DFT results

crystal, space group, system, functional, remark, result, expt.
Na3AsSe4, I-43m, -, DFT (PBEsol), -, bulk modulus 23 GPa, -
CdSn, Pm-3m, -, DFT (PBEsol), -, DOS within ~0.2 eV of E_F 0.467 states/eV per atom; isotropically averaged Drude plasma energy 9.868 eV; orientationally averaged ρλ figure of merit 7.045 10⁻¹⁶ Ω m², -
Zn2HgCdSe4, Amm2, -, HSE06 hybrid DFT, -, computed electronic band gap 1.28 eV, -
W2Ti2N3, I4/mmm, -, r²SCAN+SOC, -, DOS within ~0.2 eV of E_F 0.337 states/eV per atom, -
Pt2Cu3, R-3m, -2.4% biaxial strain in the (0001) plane, HSE06 hybrid DFT, -, computed electronic band gap 0.00 eV, -
Sr2GeSe3, P-3m1, -, DFT (PBEsol), -, lowest Γ-point phonon frequency excluding acoustic modes (imaginary reported as negative) 33.14 1/cm, -
Ti6BP2, P-62m, -, rev-vdW-DF2, -, DOS within ~0.2 eV of E_F 0.354 states/eV per atom, -
PbPtSe, Pca21, -, PET-MAD-S 1.6 (machine-learned potential), without LO-TO splitting, ω_max(Γ) 194 1/cm, -
RuMoCr, Imma, -, DFT (PBEsol), -, enthalpy of formation 0.22 eV atom⁻¹, -
HgW8, I4/mmm, "ε_[001] = +3.6%, uniaxial", DFT-LDA, -, computed electronic band gap 0.00 eV, -
CaKAt3, P63/mmc, -, PET-MAD-S 1.6 (machine-learned potential), -, volume per atom 48.4 Å^3/atom, -
Al2NbTi, P4/mmm, -, DFT (PBEsol), -, DOS within ~0.2 eV of E_F 0.633 states/eV per atom; avg. Fermi velocity v_F 4.596 10⁵ m/s; Hill-averaged shear modulus G_H 60.28 GPa; Young's modulus (Voigt–Reuss–Hill average) 158.0 GPa; elastic stiffness constant C11 166.8 GPa; elastic stiffness constant C12 139.5 GPa, -
Nb3Se2Te4, P3m1, -, rVV10, -, volume per atom 26.9 Å^3/atom, -
HgCd2SeTe2, Imm2, -, optB88-vdW, -, volume per atom 34.0 Å^3/atom, -
MgCdZn3Te5, R3m, -, r2SCAN meta-GGA, -, enthalpy of formation -0.64 eV atom⁻¹, -
GaCu2BTeSe3, P1, -, DFT (PBEsol), -, volume per atom 20.1 Å^3/atom, -
BaPbSe2, R-3m, -, r2SCAN meta-GGA, -, enthalpy of formation -1.51 eV atom⁻¹, -
In3AsS2Se4, Cm, -, MACE-MPA-0+D3(BJ) (machine-learned potential), -, lowest Γ-point phonon frequency excluding acoustic modes (imaginary reported as negative) 26.75 1/cm, -
KRbAl2Se4, Pm, -, HISS+SOC, -, computed electronic band gap 3.92 eV, -
PdZrBa2O6, Fm-3m, -, DFT-LDA, -, enthalpy of formation -2.82 eV atom⁻¹, -
wurtzite ZnO, P63mc, +1.6% biaxial strain in the (11-20) plane, r2SCAN meta-GGA, -, a-axis lattice constant 3.264 Å; c lattice constant 5.314 Å; calculated density 5.607 g cm⁻³; mean nearest-neighbour distance 1.985 Å; distance from oxygen to the closest atom in its first coordination shell 1.985 Å; maximum distance from O to its first-shell neighbors 1.990 Å, "unstrained ZnO (P63mc): a = 3.252, c = 5.203 Å, density = 5.61 g/cm³ (bulk)"
InNb8, Fmmm, -, HSE06 hybrid DFT, -, computed electronic band gap 0.00 eV, -
Li4K2PSb, Pmm2, -, DFT (PBEsol), -, volume per atom 24.0 Å^3/atom, -
TlFeB2O6, R-3, on the lattice of InFeB2O6, PBEsol+DMFT, -, computed electronic band gap 3.08 eV, -
In2GaP3, P3m1, -2.25% biaxial strain in the (0001) plane, GFN1-xTB (tight binding), -, volume per atom 24.2 Å^3/atom, -
ordered AlAs0.5Sb0.5, R3m, "ε_[0001] = +1%, uniaxial", HSE06 hybrid DFT, -, computed electronic band gap 1.10 eV, -
Ni2TaMg, P4/mmm, -, PET-OMAD-S (machine-learned potential), -, bulk modulus 105 GPa, -
Ru2CaSrGe2, P4mm, -, HSEsol, -, computed electronic band gap 0.00 eV, -
ordered Ba0.25Sr0.75Al2, P3m1, in the unit cell of BaCa3Al8, DFT (PBEsol), -, DOS within ~0.4 eV of E_F 0.485 states/eV per atom, -
Zn2PdY3, P-3m1, -, HSE12s, -, DOS within ~0.2 eV of E_F 0.485 states/eV per atom, -
NiPtCo2Cu2, P4/mmm, ε_biax = +1% in the (001) plane, EAM (force field), -, volume per atom 11.9 Å^3/atom, -
AlHg2CuTe4, Cm, -, r2SCAN meta-GGA, -, computed electronic band gap 0.31 eV, -